According to the Boltzmann equation for a metal (r²SCAN, scaled by Ziman's formula, with PBEsol's spin-orbit correction), TaVP (No. 62) has a Ziman resistivity ρe-ph at T = 77 K (r²SCAN plus SOC correction, if any) of 5.18 μΩ·cm. At the r²SCAN+rVV10 level, AgPt2Se3 (No. 164) shows a net magnetization of 0.00 μ_B/atom. At the r²SCAN level, CaZrO3 (No. 161) shows an ε(0) of 22.0. In experiments on CaZrO3 (orthorhombic perovskite, Pnma), the static permittivity is 30. At the derived from displacements and Berry phases for the dielectric response (r²SCAN+U) level, NbV3O8 (Cm) shows a mean wavenumber of the polar vibrational modes of 304 cm⁻¹.